Q: What does TASK give for LiNaSiH6 (F-43m)?
A: The theoretical widest gap near the Fermi level is 3.898 eV and the theoretical gap between filled and empty levels is 3.898 eV.

Task: estimate the PBE0 result for MoWS3Se (P3m1).
Answer: theoretical widest gap near the Fermi level 2.191 eV and theoretical gap between filled and empty levels 2.191 eV

Task: estimate the PBE result for Mg3ZnS4 (Cmmm).
Answer: theoretical widest gap near the Fermi level 1.288 eV and theoretical gap between filled and empty levels 1.288 eV

Q: What does PBE give for CdMgSSe (P3m1)?
A: The theoretical widest gap near the Fermi level is 1.378 eV and the theoretical gap between filled and empty levels is 1.378 eV.

Task: estimate the RPBE result for Pb_{Na} in sodium lutetium oxide NaLuO2 (I41/amd) (substitution level 1/8).
Answer: theoretical widest gap near the Fermi level 2.168 eV and theoretical gap between filled and empty levels 0.610 eV

Task: estimate the HSE06@PBE result for a neutral Mg vacancy (site 2 of 3) in MgSnO2 (Pm) (24-atom cell).
Answer: theoretical widest gap near the Fermi level 1.901 eV and theoretical gap between filled and empty levels 1.901 eV

Q: What does HSE06 give for monoclinic caustic soda?
A: The theoretical widest gap near the Fermi level is 4.839 eV and the theoretical gap between filled and empty levels is 4.839 eV.

When undoped HgTe (phase not stated) is measured, the band gap is 0.0 eV (zero-gap material).
Q: What does PBE give for Sb_{Te} in HgTe (mercury(II) telluride) (P3221) (1-in-12 doping, with +2.25% equibiaxial strain parallel to (0001))?
A: The theoretical widest gap near the Fermi level is 0.293 eV and the theoretical gap between filled and empty levels is 0.000 eV.

Task: estimate the rSCAN result for the sodium hafnium fluoride Na3HfF8 (Cmcm).
Answer: theoretical widest gap near the Fermi level 6.370 eV and theoretical gap between filled and empty levels 0.000 eV

Experiment gives Al4C3 (R-3m) a band gap of 3.0 eV (approximate value).
Q: What does HSE06 give for rhombohedral tetraaluminium tricarbide?
A: The theoretical widest gap near the Fermi level is 2.153 eV and the theoretical gap between filled and empty levels is 2.153 eV.

Q: What does r²SCAN+D3(BJ) give for Ga4Se3S (P3m1)?
A: The theoretical widest gap near the Fermi level is 1.448 eV and the theoretical gap between filled and empty levels is 1.448 eV.

Task: estimate the HSE06 result for F_{O} (site 2 of 3) in lithium tantalum oxide Li5TaO5 (C2/m) (x_F = 20%) (remark: doubtful: the moment doesn't fit the electron count, so bands are partly filled on this k-mesh).
Answer: theoretical widest gap near the Fermi level 4.822 eV, theoretical gap between filled and empty levels 0.000 eV, net spin moment of the cell 0.504 μB and largest spin moment on one atom 0.028 μB

Task: estimate the PW91 result for N_{O} (site 2 of 3) in SrLaAlO4 (LSAO) (I4mm) (substitution level 1/20).
Answer: theoretical widest gap near the Fermi level 2.357 eV and theoretical gap between filled and empty levels 0.000 eV

Experiment gives CaF2 (Fm-3m) a band gap of 12.0 eV.
Task: estimate the HSE06@PBE result for cubic calcium difluoride.
Answer: theoretical widest gap near the Fermi level 9.552 eV and theoretical gap between filled and empty levels 9.552 eV

Experimentally, GaAlO3 (alloy, R-3c) has a band gap of 6.45 eV (film, XPS energy-loss onset).
Q: What does PBE give for GaAlO3 (Cm)?
A: The theoretical widest gap near the Fermi level is 3.214 eV and the theoretical gap between filled and empty levels is 3.214 eV.

Experimentally, unstrained SiC (phase not stated) has a band gap of 2.86 eV (single crystal, 300 K, optical absorption).
Q: What does r2SCAN give for SiC (carborundum) (Cmc21) (at a (11-20) biaxial strain of +2%)?
A: The theoretical widest gap near the Fermi level is 2.353 eV and the theoretical gap between filled and empty levels is 2.353 eV.